tetragonal Ba₂O (space group P4/nmm, #129); WC; density of states within about 0.2 eV of the Fermi level 0.683 states/eV per atom
rhombohedral Si₂Te₃ (silicon telluride) (space group R3̄m, #166); rVV10; lowest optical phonon at the zone centre (negative if imaginary) 42.09 cm⁻¹
AlB2-type scandium diboride; PBEsol; density of states within about 0.4 eV of the Fermi level 0.296 states/eV per atom; shear modulus (Hill average) 202.1 GPa; Young's modulus (Hill average) 453.9 GPa; elastic constant C11 510.4 GPa; elastic constant C12 52.21 GPa; elastic constant C13 77.33 GPa; vs experimental value: Young's modulus 480 GPa (experiment quoted from Levchenko et al.)
orthorhombic WNbC₂ (space group Amm2, #38), fixed WMoC₂ cell; SCAN; density of states within about 0.2 eV of the Fermi level 0.561 states/eV per atom
monoclinic BAl₂N₃ (space group Cc, #9); PBEsol; lowest optical phonon at the zone centre (negative if imaginary) 244.1 cm⁻¹; mean electronic relative permittivity 4.873; long-wavelength refractive index (mean over directions) 2.208
hexagonal Ti₆NbAlC₄ (space group P6̄m2, #187); r2SCAN; formation energy -0.82 eV/atom
beta-tungsten, uniaxially strained by +1% along [110]; LDA; density of states within about 0.2 eV of the Fermi level 0.320 states/eV per atom
tetragonal Hf₂ZrNbN₄ (space group P4mm, #99); PBEsol (remark: without LO-TO splitting); highest zone-center phonon frequency 606 cm-1
L12 VRh₃, uniaxially strained by +1.2% along [001]; MS1; volume 13.4 Å³/atom; vs experimental value: unstrained VRh3 (Pm-3m): volume 13.66 Å³/atom (diffraction)
Rb2Ca2SbBi (space group P4mm), +1.5% uniaxial strain along [100]; SevenNet-0 (machine-learned potential); volume 43.6 Å³/atom
cubic Li₃N (lithium nitride) (space group Pm3̄m, #221), uniaxially strained by +1.5% along [001]; r2SCAN; volume 14.7 Å³/atom; vs experimental value: unstrained Li3N (P6/mmm): volume 11.36 Å³/atom (diffraction)
CaLi2InS4 (space group I-42m); PET-MAD-S 1.6 (machine-learned potential); volume 21.2 Å³/atom